First-principles data

| compound | symmetry | method | calculated lowest direct bandgap [eV] | mass density [g cm⁻³] | energy relative to competing phases [meV/atom] | experiment |
|---|---|---|---|---|---|---|
| Cs2NaInCl6 | Fm-3m | HSEsol | 4.58 | 3.55 | -13 | optical gap 4.9 eV (powder, UV-vis absorption) |